First-principles data

Calculations on cerussite (PbCO3) (Pnma) (+1% biaxial strain in the (001) plane) with MACE-MPA-0 (machine-learned potential) yield an atomic volume of 14.5 Å³/atom. Experiment gives unstrained PbCO3 (Pnma) a volume of 13.54 Å³/atom (diffraction). Calculations on GaP (P6_3mc) (lattice parameters set to GaAs values) with PBEsol+D3(BJ) yield a lowest zone-centre optic mode frequency (negative when imaginary) of 81.56 cm⁻¹. With GFN1-xTB (tight binding), we obtain for ordered In0.75Al0.25P0.75As0.25 (P3m1) an atomic volume of 25.3 Å³/atom. Calculations on Al4NP3 (P-43m) with LDA yield a VRH Poisson's ratio of 0.273, a HV (empirical estimate) of 8.688 GPa, a longitudinal acoustic velocity (polycrystalline average) of 8.367 km s⁻¹, an aggregate shear-wave velocity VS of 4.672 km s⁻¹ and a θD from the mean sound velocity of 603.2 K. With LAK, we obtain for MoSi2-type AlAu2 (I4/mmm) an atomic volume of 17.2 Å³/atom. Calculations on H6LiNaSi (F-43m) (uniaxial [111] strain of +1%) with PET-OMAD-S (machine-learned potential) (remark: without LO-TO splitting) yield a highest optical phonon frequency at Γ of 1859 cm⁻¹. With rev-vdW-DF2, we obtain for MoS4Zr (P-6m2) an a-axis length of 3.356 Å, a lattice parameter c of 12.23 Å, a ρ_calc of 4.390 g/cc, a mean nearest-neighbour (NN) spacing of 2.495 Å, a minimum first-shell coordination distance d_min of Zr of 2.534 Å and a maximum distance from Zr to its first-shell neighbors of 2.534 Å. Calculations on PtGe (R-3m) with LDA yield an atomic volume of 20.3 Å³/atom. Measurements on PtGe (Pnma) find a volume of 16.14 Å³/atom (diffraction). With PBEsol, we obtain for Al3AsP2 (Imm2) (lattice parameters set to Ga3P2As values) a total (electronic + ionic) dielectric constant of 10.8. Calculations on Al2AsBi (P3m1) (on the lattice of Al2AsSb) with PET-MAD-S 1.6 (machine-learned potential) yield a C44 of 24.56 GPa, a VRH Poisson's ratio of 0.304, a longitudinal acoustic velocity (polycrystalline average) of 4.403 km s⁻¹, an aggregate shear-wave velocity VS of 2.338 km s⁻¹ and a θD from the mean sound velocity of 262.0 K. Calculations on Ag2AlCo (P3m1) with PET-OMat-S (machine-learned potential) yield a lowest zone-centre optic mode frequency (negative when imaginary) of 54.32 cm⁻¹. Calculations on C2TiWZr (R3m) with r2SCAN yield an atomic volume of 12.8 Å³/atom.